According to rev-vdW-DF2, MoReTe4 (#187) has an a of 3.587 angstrom, a lattice parameter c of 13.72 angstrom, a volumetric mass density of 8.606 g/cc and an average nearest-neighbor distance of 2.719 angstrom.
At the DFT-PBEsol level, Ga5P2As3 (R3m) shows an a of 3.938 angstrom, a lattice parameter c of 48.25 angstrom, a volumetric mass density of 4.884 g/cc, an average nearest-neighbor distance of 2.391 angstrom, a shortest Ga–X distance (X in the first shell) of 2.356 angstrom and a maximum first-shell Ga–neighbour separation r_max of 2.450 angstrom.
According to DFT-PBE, N-phase NaNbO3 has an a of 5.553 angstrom, a lattice parameter c of 13.91 angstrom, a volumetric mass density of 4.395 g/cc, an average nearest-neighbor distance of 2.005 angstrom and a shortest Nb–X distance (X any atom) of 1.893 angstrom. Experimentally, NaNbO3 (R3c) has a = 5.481, c = 13.685 Å (12 K, neutron powder diffraction). Experimentally, NaNbO3 (lueshite, Pbcm) has a density of 4.44 g/cm³.
At the PBE+D3(BJ) level, Bi2Sb2Se3Te3 (#8) shows an a of 19.62 angstrom, a b-axis lattice constant of 4.210 angstrom, a lattice parameter c of 7.290 angstrom, a volumetric mass density of 7.120 g/cc, an average nearest-neighbor distance of 2.923 angstrom and a lattice angle β of the conventional cell of 97.14 °.
According to DFT-PBEsol, Nb2TiVO8 (#47) has an a of 2.952 angstrom, a b-axis lattice constant of 6.640 angstrom, a lattice parameter c of 6.697 angstrom, a volumetric mass density of 5.220 g/cc, an average nearest-neighbor distance of 1.981 angstrom and a shortest Ti–X distance (X in the first shell) of 1.980 angstrom.
According to DFT-PBEsol, Li2GaAlO4 (#12) ((010) in-plane biaxial strain of -1.5%) has an a of 9.539 angstrom, a b-axis lattice constant of 2.874 angstrom, a lattice parameter c of 4.889 angstrom, a volumetric mass density of 4.388 g/cc, an average nearest-neighbor distance of 1.958 angstrom and a shortest Li–X distance (X in the first shell) of 2.052 angstrom.
At the DFT-PBEsol level, TiSnSe4 (#74) ((001) in-plane biaxial strain of -1.5%) shows an a of 6.908 angstrom, a b-axis lattice constant of 7.566 angstrom, a lattice parameter c of 10.86 angstrom, a volumetric mass density of 5.645 g/cc, an average nearest-neighbor distance of 2.579 angstrom and a shortest Sn–X distance (X in the first shell) of 2.688 angstrom.
According to DFT-PBEsol, Hf3Ta3BC5 (#8) ((001) in-plane biaxial strain of +0.8%) has an a of 14.10 angstrom, a b-axis lattice constant of 3.230 angstrom, a lattice parameter c of 6.409 angstrom, a volumetric mass density of 13.45 g/cc, an average nearest-neighbor distance of 2.250 angstrom and a shortest C–X distance (X in the first shell) of 2.232 angstrom.
According to DFT-PBEsol, Sr3HfTi2O9 (#65) ((001) in-plane biaxial strain of +2%) has an a of 5.708 angstrom, a b-axis lattice constant of 17.13 angstrom, a lattice parameter c of 3.945 angstrom, a volumetric mass density of 5.865 g/cc, an average nearest-neighbor distance of 2.122 angstrom and a shortest O–X distance (X in the first shell) of 1.959 angstrom.
According to DFT-PBE, NdMn2BP (Cmcm) has an a of 3.859 angstrom, a b-axis lattice constant of 10.65 angstrom and a lattice parameter c of 7.026 angstrom.
At the DFT-PBE level, Hf3ZrN4 (#65) (6 GPa) shows an a of 6.391 angstrom, a b-axis lattice constant of 9.038 angstrom, a lattice parameter c of 3.193 angstrom, a volumetric mass density of 12.29 g/cc, an average nearest-neighbor distance of 2.243 angstrom and a shortest N–X distance (X in the first shell) of 2.227 angstrom.
At the DFT-PBE level, V3Cr3Ga2 (#25) shows an a of 4.706 angstrom, a b-axis lattice constant of 4.708 angstrom, a lattice parameter c of 4.675 angstrom, a volumetric mass density of 7.186 g/cc and an average nearest-neighbor distance of 2.380 angstrom.
According to DFT-PBEsol, Fe9PtPdNi (#38) ((100) in-plane biaxial strain of -4.5%) has an a of 3.879 angstrom, a b-axis lattice constant of 4.893 angstrom, a lattice parameter c of 14.69 angstrom, a volumetric mass density of 10.28 g/cc, an average nearest-neighbor distance of 2.389 angstrom and a shortest Fe–X distance (X in the first shell) of 2.325 angstrom.
At the DFT-r2SCAN level, SrAl2PbO6 (#123) shows an a of 3.787 angstrom, a lattice parameter c of 7.477 angstrom, a volumetric mass density of 6.887 g/cc and an average nearest-neighbor distance of 2.033 angstrom.
At the DFT-PBE level, Ga3AlO6 (Cm) (at 2.5 GPa) shows an a of 12.23 angstrom, a b-axis lattice constant of 3.026 angstrom, a lattice parameter c of 5.814 angstrom, a volumetric mass density of 5.285 g/cc, an average nearest-neighbor distance of 1.870 angstrom and a shortest Ga–X distance (X in the first shell) of 1.847 angstrom.
According to DFT-PBE, Pt3NiSi4 (#6) ((001) in-plane biaxial strain of -0.5%) has an a of 5.476 angstrom, a b-axis lattice constant of 3.553 angstrom, a lattice parameter c of 5.973 angstrom, a volumetric mass density of 10.81 g/cc, an average nearest-neighbor distance of 2.389 angstrom and a shortest Ni–X distance (X in the first shell) of 2.363 angstrom.
According to DFT-r2SCAN, Cs2RbBiF6 (#225) has an a of 9.810 angstrom, a volumetric mass density of 4.744 g/cc, an average nearest-neighbor distance of 2.539 angstrom, a shortest Cs–X distance (X in the first shell) of 3.474 angstrom and a maximum first-shell Cs–neighbour separation r_max of 3.474 angstrom. In the lab, it shows a = 9.72 Å (diffraction).
At the DFT-r2SCAN level, Li4Co3OF8 (#8) ((100) in-plane biaxial strain of -2%) shows an a of 9.733 angstrom, a b-axis lattice constant of 2.764 angstrom, a lattice parameter c of 11.06 angstrom, a volumetric mass density of 4.238 g/cc, an average nearest-neighbor distance of 1.971 angstrom and a shortest F–X distance (X in the first shell) of 1.918 angstrom.
At the DFT-PBE level, Ge3Si3N8 (#6) ((100) in-plane biaxial strain of -1.5%) shows an a of 7.908 angstrom, a b-axis lattice constant of 2.969 angstrom, a lattice parameter c of 7.779 angstrom, a volumetric mass density of 4.309 g/cc, an average nearest-neighbor distance of 1.762 angstrom and a shortest Ge–X distance (X in the first shell) of 1.810 angstrom.
At the DFT-PBEsol level, Mn2PAs (#31) ((001) in-plane biaxial strain of -1.5%) shows an a of 3.182 angstrom, a b-axis lattice constant of 5.220 angstrom, a lattice parameter c of 5.943 angstrom, a volumetric mass density of 7.258 g/cc, an average nearest-neighbor distance of 2.275 angstrom and a shortest As–X distance (X in the first shell) of 2.324 angstrom.
According to DFT-PBEsol, Ti4MoN5 (#12) has an a of 9.926 angstrom, a b-axis lattice constant of 2.967 angstrom, a lattice parameter c of 7.352 angstrom, a volumetric mass density of 6.319 g/cc, an average nearest-neighbor distance of 2.076 angstrom and a lattice angle β of the conventional cell of 119.8 °.
According to DFT-PBE, LiCoF4 (P21/c) (-1% uniaxial strain along [100]) (remark: not the ground state) has an a of 5.474 angstrom, a b-axis lattice constant of 4.802 angstrom, a lattice parameter c of 5.626 angstrom, a volumetric mass density of 3.487 g/cc, an average nearest-neighbor distance of 1.925 angstrom and a shortest F–X distance (X in the first shell) of 1.839 angstrom. Experimentally, LiCoF4 (P21/c) has a = 5.435, b = 4.653, c = 5.539 Å (170 K, neutron powder diffraction, on the paper's own axes).
At the DFT-PBE level, Ti2VMoN4 (Cm) (+2.4% biaxial strain in the (010) plane) shows an a of 10.22 angstrom, a b-axis lattice constant of 2.919 angstrom, a lattice parameter c of 5.409 angstrom, a volumetric mass density of 6.267 g/cc, an average nearest-neighbor distance of 2.048 angstrom and a shortest V–X distance (X in the first shell) of 2.017 angstrom.
According to DFT-PBE, InAl2Sb3 (#156) (+1.5% strain applied along the [1-100] axis) has an a of 4.544 angstrom, a lattice parameter c of 10.99 angstrom, a volumetric mass density of 4.556 g/cc, an average nearest-neighbor distance of 2.722 angstrom, a shortest Al–X distance (X in the first shell) of 2.687 angstrom and a maximum first-shell Al–neighbour separation r_max of 2.755 angstrom.
According to DFT-PBE, Ba2ZrTiO6 (#123) (input structure in space group P4/mmm) has an a of 5.821 angstrom, a lattice parameter c of 4.150 angstrom, a volumetric mass density of 6.021 g/cc, an average nearest-neighbor distance of 2.204 angstrom and a shortest Ti–X distance (X any atom) of 1.998 angstrom.
At the DFT-PBEsol level, an isolated sheet of In2Ga2SSe3 shows an a of 3.800 angstrom, a b-axis lattice constant of 6.628 angstrom, an average nearest-neighbor distance of 2.458 angstrom, a vertical distance between the top and bottom atoms of 5.170 angstrom, a shortest In–X distance (X in the first shell) of 2.554 angstrom and a maximum first-shell In–neighbour separation r_max of 2.646 angstrom.
According to DFT-r2SCAN, GeC (Pm) has an a of 5.093 angstrom, a b-axis lattice constant of 2.802 angstrom, a lattice parameter c of 10.54 angstrom, a volumetric mass density of 5.608 g/cc, an average nearest-neighbor distance of 1.798 angstrom and a lattice angle β of the conventional cell of 91.38 °.
According to DFT-PBEsol, AlAsO4 (#82) ((001) in-plane biaxial strain of -1.6%) has an a of 5.040 angstrom, a lattice parameter c of 7.652 angstrom, a volumetric mass density of 2.834 g/cc, an average nearest-neighbor distance of 1.706 angstrom, a shortest O–X distance (X in the first shell) of 1.696 angstrom and a maximum first-shell O–neighbour separation r_max of 1.756 angstrom. In the lab, unstrained AlAsO4 (trigonal, P3121) shows a density of 3.36 g/cm³ (293 K, X-ray density).
According to DFT-PBEsol, NiCu (#59) ((001) in-plane biaxial strain of +1.5%) has an a of 2.518 angstrom, a b-axis lattice constant of 4.138 angstrom, a lattice parameter c of 4.244 angstrom, a volumetric mass density of 9.181 g/cc, an average nearest-neighbor distance of 2.444 angstrom and a shortest Ni–X distance (X in the first shell) of 2.444 angstrom.
At the DFT-PBE level, Lu2ScIn9 (#164) ((11-20) in-plane biaxial strain of -2.4%) shows an a of 6.399 angstrom, a lattice parameter c of 7.808 angstrom, a volumetric mass density of 8.365 g/cc, an average nearest-neighbor distance of 3.165 angstrom, a shortest In–X distance (X in the first shell) of 3.146 angstrom and a maximum first-shell In–neighbour separation r_max of 3.347 angstrom.
At the PBE+D3(BJ) level, HfZrSe4 (#164) ((0001) in-plane biaxial strain of +2%) shows an a of 3.800 angstrom, a lattice parameter c of 12.00 angstrom, a volumetric mass density of 6.477 g/cc, an average nearest-neighbor distance of 2.691 angstrom, a shortest Se–X distance (X in the first shell) of 2.687 angstrom and a maximum first-shell Se–neighbour separation r_max of 2.695 angstrom.
According to DFT-PBEsol, LaY3N4 (#65) has an a of 7.028 angstrom, a b-axis lattice constant of 9.920 angstrom, a lattice parameter c of 3.502 angstrom, a volumetric mass density of 6.280 g/cc, an average nearest-neighbor distance of 2.455 angstrom and a shortest N–X distance (X in the first shell) of 2.427 angstrom.